Bulk modulus: calculated and measured

alpha-NiS (P63/mmc). Calculations give 160 GPa with GGA-PBEsol, 113 GPa with r²SCAN, 108 GPa with HSE, 108 GPa with r²SCAN, Reuss's bound at 300 K and 137 GPa with GGA-PBE. In the lab it is 156 GPa (NiAs type, isothermal, powder XRD).

hcp Tb. Calculations give 41.8 GPa with GGA-PBEsol, 45.5 GPa with LDA, 38.5 GPa with GGA-PBE, 40.8 GPa with BEEF-vdW and 40.7 GPa with r²SCAN. In the lab it is 39.9 GPa.

Sb2Te3 (R-3m). Calculations give 46.45 GPa with LDA, 18.32 GPa with optB88-vdW, 25.38 GPa with PET-OMat-S+D3(BJ) (machine-learned potential), 37 GPa with GGA-PBEsol and 29.76 GPa with revPBE+D3. Measurements give 44.8 GPa (single crystal), 36.1 GPa (alpha, rhombohedral, powder, equation of state from earlier experiments), 30.2 GPa (powder, high-pressure X-ray diffraction) and 40 GPa (equation of state with B' = 4.0).

CsCl-type FeSi. Calculations give 273.9 GPa with LDA, 264.3 GPa with LAK, 260.6 GPa with GGA-PBEsol, 238 GPa with GGA-PBE and 271 GPa with r²SCAN. Experiment gives 225 GPa (powder, experimental equation of state to 67 GPa).